DFT results

formula  space group  case  functional  remark  result  observed
InN4Sc3  Cmmm  neutral missing nitrogen atom (V_N) (next to 1 In and 5 Sc), 32-atom cell, μi = μi(pure element)  MACE-MPA-0 (machine-learned potential)  -  defect formation energy 3.32 eV  -
LaAuGe  P63mc  (11-20) surface, 4.5 Å film  PBEsol  -  work function 3.87 eV  -
CdGaPt  F-43m  -  PBE  doubtful: it includes the strain energy of another functional's geometry  energy of mixing from PtCd2 and PtGa2 in the Fm-3m structure 52.41 meV/atom  -
SeTa2  P4/nmm  -  PBEsol  -  calculated band gap 0.00 eV  band gap = 0 eV (a metal, no gap)
GaIn2Sb3  P3m1  -  LDA  -  density of states within about 0.4 eV of the Fermi level 0.072 states/eV per atom  -
In4STe3  -  2D form  HSE06@PBE  doubtful  ionization energy 5.56 eV  -
Ge3Si3N8  R3  neutral N vacancy (next to 3 Ge), 28-atom cell, from the pure elements  PBEsol  doubtful  defect formation energy 2.63 eV  -
AlGaInN3  P21  (100) slab, 4.9 Å thin film  HSE06@PBE  -  ionization energy 5.94 eV  -
ClY  R-3m  2D form, 1-layer slab  LDA  -  density of states within about 0.2 eV of the Fermi level 1.499 states/eV per atom  -
AlAs  -  (110) slab, 8.1 Å thin film  PBE+D4  -  calculated band gap 1.16 eV  bulk AlAs (F-43m): band gap = 2.16 eV (298 K)
LuSc3N4  R-3m  Cd substituting for Sc (site 1 of 2), 1 in 12  PET-OMat-S (machine-learned potential)  -  substitution energy 6.04 eV  -
Hf2N2S  P63/mmc  (11-20) slab, 3.6 Å thin film  PBE  -  mean distance to the nearest neighbour 2.129 Å; distance between the film's outermost nuclei 2.862 Å; shortest distance between two atoms 2.023 Å  -
Ag2S  Cmcm  sulfur-site iodine (I_S), sublattice concentration 1/8  MACE-MPA-0 (machine-learned potential)  -  substitution energy 0.41 eV  -
Ba3Hf2O9Sn  P-3m1  neutral tin-on-hafnium antisite (Sn_Hf), 30-atom cell, μi = μi(pure element)  PET-OMat-S (machine-learned potential)  -  defect formation energy 6.00 eV  -
CdO  F-43m  -  PBEsol  -  longitudinal speed of sound in a polycrystal 4.380 km/s; transverse speed of sound in a polycrystal 1.525 km/s; elastic Debye temperature 203.5 K  CdO (cubic, Fm-3m): Debye temperature = 415 K
MoReS4  Pm  sheet, 1 layer  PBE+SOC  -  calculated band gap 0.00 eV  -
beta-Lu2O7Si2  -  -  PET-OMAD-S (machine-learned potential)  -  volume 12.7 Å³/atom  volume = 12.51 Å³/atom (293 K, diffraction)
BrClCuLi  P3m1  (11-20) slab, 7.8 Å thin film  PBE  -  electron affinity 2.82 eV  -
Sn3SSe5  P31m  sheet, 1 layer  PBE0@PBE  -  calculated band gap 2.35 eV  bulk Sn3SSe5 (alloy, P-3m1): optical gap = 1.41 eV (300 K, piezoreflectance)
petedunnite (CaO6Si2Zn)  C2/c  -  PBEsol  -  mean distance from Zn to its 6 nearest neighbours 2.096 Å  -
Ta2Fe2BiSb  P-4m2  -  r2SCAN  -  density 12.50 g/cm³; mean distance to the nearest neighbour 2.582 Å; mean distance from Sb to its 4 nearest neighbours 2.570 Å; mean distance from Bi to its 4 nearest neighbours 2.608 Å  -
Cu2Sb2Sr  P4/nmm  (100) slab, 9.1 Å thin film  PBEsol  -  surface energy 0.69 J/m2  -
Mo4S3Se5  Cm  -  PET-MAD-S 1.6+D3(BJ) (machine-learned potential)  -  volume 19.7 Å³/atom  -
cubic CdSe  F-43m  (110) slab, 8.6 Å thin film  PBEsol  -  ionization energy 5.72 eV  CdSe (phase not stated): ionisation energy = 6.62 eV (single crystal, (110) face, 1x1 surface)
FeCoNi  Imm2  (010) surface, 8.8 Å film  PBEsol  -  surface energy 2.76 J/m2  -
As2GeMg  I-42d  -  PBEsol  -  volume 24.6 Å³/atom  -
InGaSbAs  R3m  (11-20) surface, 8.8 Å film  PBE+D3(BJ)  doubtful: it includes the strain energy of another functional's geometry  surface energy 0.48 J/m2  -
LuIn3  Pm-3m  -  PBEsol  doubtful  mean Fermi velocity 7.258 10⁵ m/s  -
α-Sn  Fd-3m  (110) slab, 9.2 Å thick hydrogen-passivated film  PBEsol  -  electron affinity 3.93 eV  -
BiSbTe3  -  Pb substituting for Bi in a sheet, 1 in 4  PBE+D3(BJ)  doubtful: it includes the strain energy of another functional's geometry  substitution energy 0.37 eV  -
Se4TiZr  P2/m  -  PBE+D3(BJ)  -  lattice constant a 5.927 Å; lattice constant b 3.613 Å; lattice constant c 6.265 Å; density 5.632 g/cm³; mean distance to the nearest neighbour 2.585 Å; β of the conventional cell 90.09 °  -
Co2FeSi  Fm-3m  (110) surface, 5.9 Å film  SevenNet-l3i5 (machine-learned potential)  -  surface energy 1.93 J/m2  -